formula; symmetry; experiment; functional; theoretical E_gap [eV]
monoclinic Cd5MgS3Te3; Cm; -; TPSSh; 1.5
tetragonal nitrogen (N); P42/mnm; N2 (Pa-3): optical gap = 8.5 eV (film, 6 K, VUV absorption); MVS; 7.6